Simulation summary

C8H7NO2 (space group P21) (at 1 GPa) was studied in rVV10, where its minimum optical phonon frequency ω<sub>min</sub> at the Γ point (imaginary modes negative) equals 53.95 1/cm. RuPd4PtSi3 (space group Amm2) was studied in HISS, where its calculated energy gap equals 0.0 eV. Within SG4, intermetallic BaIn<sub>2</sub> (space group #191) is found to have a ΔH<sub>f</sub> of -0.4 eV atom⁻¹. Within PBEsol, Ir8Co (space group I4/mmm) (remark: without LO-TO splitting) is found to have a highest phonon wavenumber at q = 0 (without LO–TO splitting) of 207 1/cm. Mo2RhAl (space group P4/mmm) (on the lattice of Mo2RhCo) was studied in OFR2, where its calculated energy gap equals 0.0 eV. KF<sub>2</sub>H (space group #166) was studied in r²SCAN, where its V/N equals 17 Å3/atom. Measurements on KF2H (I4/mcm) find a volume of 13.68 Å³/atom (diffraction). indium hafnium zirconium nitride (InHfZr<sub>2</sub>N<sub>4</sub>) (space group #10) was studied in SevenNet-l3i5 (machine-learned potential), where its minimum optical phonon frequency ω<sub>min</sub> at the Γ point (imaginary modes negative) equals 88.56 1/cm. Within PET-MAD-S 1.6 (machine-learned potential), RbLiAgF6 (space group P-31c) is found to have a ΔH<sub>f</sub> of -2.0 eV atom⁻¹. Within SCAN+rVV10, Ga<sub>6</sub>NP<sub>5</sub> (space group #156) (+1% biaxial strain in the (0001) plane) is found to have a V/N of 19 Å3/atom. Within rVV10, C<sub>2</sub>Br<sub>6</sub>Zn (space group #14) (at 2 GPa) is found to have a directionally averaged hole effective mass (harmonic mean) of 0.899 m_e. Within r2SCAN+rVV10, tantalum nickel boride (TaNiB) (space group #63) is found to have a V/N of 11 Å3/atom. L12 Pd<sub>3</sub>Ti (space group #221) (-2.4% uniaxial strain along [111]) was studied in PBEsol, where its average DOS within approximately ±0.2 eV of the Fermi level equals 0.545 states/eV per atom, its Fermi-surface average of v<sub>F</sub> equals 2.138 10⁵ m/s, its total energy per atom referenced to zero strain equals 8.820 meV atom⁻¹ and its uniaxial stress (+ tensile, − compressive) equals -8.118 GPa. intermetallic Pd<sub>8</sub>Sn<sub>2</sub>Bi (space group #12) was studied in PET-OMAD-S (machine-learned potential), where its V/N equals 16 Å3/atom. gallium oxide (Ga<sub>2</sub>O<sub>3</sub>) (space group #194) was studied in MACE-MPA-0+D3(BJ) (machine-learned potential), where its elastic stiffness coefficient c<sub>44</sub> equals 100.3 GPa, its ν<sub>H</sub> equals 0.323, its longitudinal sound speed in the polycrystalline material equals 6.998 km/s, its transverse sound velocity v<sub>t</sub> of the polycrystalline aggregate equals 3.582 km/s and its Debye temperature derived from elastic moduli equals 547.2 K. Measurements on Ga2O3 (C2/m) find a Poisson's ratio of 0.31 (single crystal, resonant ultrasound spectroscopy) and a Debye temperature of 738 K. ordered Rb0.5Na0.5Cu2Cl2I (space group No. 6) was studied in r²SCAN (remark: doubtful), where its directionally averaged hole effective mass (harmonic mean) equals 2.697 m_e. Within PBEsol, Hf3CuCo2 (space group P-3m1) is found to have a ΔH<sub>f</sub> of -0.3 eV atom⁻¹.